Task: estimate the PBEsol result for Bi substituting for Se (site 1 of 2) in WSeS (P-1) (1 in 8) (remark: doubtful: the moment doesn't fit the electron count, so bands are partly filled on this k-mesh).
Answer: calculated widest gap near the Fermi level 0.604 eV and calculated gap between filled and empty levels 0.000 eV
In experiments on WSeS (P3m1), the optical gap is 1.89 eV (film, 1 layer, 4 K, reflectance contrast and photoluminescence).

Q: What does WC give for F substituting for O (6-fold site) in ordered Ba$_{0.5}$Sr$_{0.5}$TiO$_3$ (R3m, No. 160) (dopant: F, 16.7%)?
A: The calculated widest gap near the Fermi level is 2.054 eV and the calculated gap between filled and empty levels is 0.000 eV.
In the lab, Ba0.5Sr0.5TiO3 (alloy, Pm-3m) shows an optical gap of 3.05 eV (film, spin-coated at 5500 rpm on Si, annealed at 850 C, Tauc plot from reflectance).